Computed values

Hg3SSe2 (space group P-3m1) | LDA | V/N: 21.5 Å^3/atom
PrFe5Sn (space group Pnma) | PBE | V/N: 15.9 Å^3/atom
ordered ZnS0.5Se0.5 (space group P-4m2), +2% (001) biaxial strain | PET-OMat-S (machine-learned potential) | V/N: 22.2 Å^3/atom
MnB2 (space group P6/mmm), at 20 GPa | PET-OMat-S (machine-learned potential) | V/N: 6.9 Å^3/atom [lab value: MnB2 (P6/mmm) at ambient pressure: volume 7.93 Å³/atom (diffraction)]
LiPtIn2 (space group Fm-3m) | vdW-DF-cx | V/N: 17.9 Å^3/atom
TiWAl6 (space group C2/m) | EAM (force field) (remark: doubtful: it relaxed to a cell whose proportions differ from the given one's by over 8%) | V/N: 16.8 Å^3/atom
TiVO4 (space group Pc), under uniaxial strain of -1.5% in the [010] direction | PBEsol | V/N: 10.0 Å^3/atom
Sr2TiNbO6 (space group P4/mmm), under uniaxial strain of +0.5% in the [100] direction | PBE | V/N: 12.9 Å^3/atom